compound, space group, case, expt., theory, remark, result
ordered W0.25Mo0.75S2, "Pmm2, no. 25", "+2% (010) biaxial strain, out-of-plane dimension fixed", -, GFN1-xTB (tight binding), doubtful: it relaxed to a cell whose proportions differ from the given one's by over 8%, hole effective mass (harmonic mean over directions) 0.906 m0; strain energy 8.627 meV/atom; mean in-plane stress (negative in compression) 3.788 GPa
YAl2Si2, "P-3m1, no. 164", -, volume 20.06 Å³/atom (diffraction), DFT-PBEsol, -, volume 19.6 Å3/atom
Ti2CN, P4/mmm, +1.6% uniaxial strain along [100], -, revPBE, -, DOS near E_F (about ±0.2 eV) 0.331 states/eV per atom; average Fermi velocity 5.814 10⁵ m/s; strain energy 3.575 meV/atom; longitudinal stress in uniaxial tension (+) or compression (−) 6.971 GPa
ScSbSeTe2, Imm2, -, -, DFT-PBE, doubtful: it includes the strain energy of another functional's geometry, heat of formation -0.49 eV/atom
diamond-cubic Ge, Fd-3m, -, "volume 22.64 Å³/atom (298 K, diffraction)", DFT (r2SCAN), -, volume 22.9 Å3/atom
ThCrSe3, Cmcm, -, -, DFT-PBEsol, -, total magnetic moment per atom 0.68 μB/atom
CuCr2S2Te2, "Cm, no. 8", -, -, DFT-PBEsol, -, volume 19.7 Å3/atom
WSSe, -, nanosheet, -, DFT (LDA), without LO-TO splitting, maximum zone-center phonon frequency (no LO-TO splitting) 424 cm-1
LaRu3GeSi, P6/mmm, -, -, SevenNet-l3i5 (machine-learned potential), -, lowest optical phonon frequency at Γ (imaginary shown as negative) -28.10 cm-1
Ni, Im-3m, -, "Ni (fcc, Fm-3m): ordered moment 0.6 μB (for Ni, 0 K, neutron diffraction)", DFT-PBE, -, DOS near E_F (about ±0.2 eV) 1.756 states/eV per atom; degree of spin polarisation around E_F -70.28 %; largest on-site spin moment 0.590 Bohr magnetons; energy relative to fcc 94.25 meV/atom
Na3Li3CdBr8, "C2/m, no. 12", "(100) biaxial strain, ε = -0.75%", -, DFT-PBEsol, -, computed E_g 3.28 eV
dhcp Al, -, -, -, DFT-PBEsol, -, lowest optical phonon frequency at Γ (imaginary shown as negative) 82.04 cm-1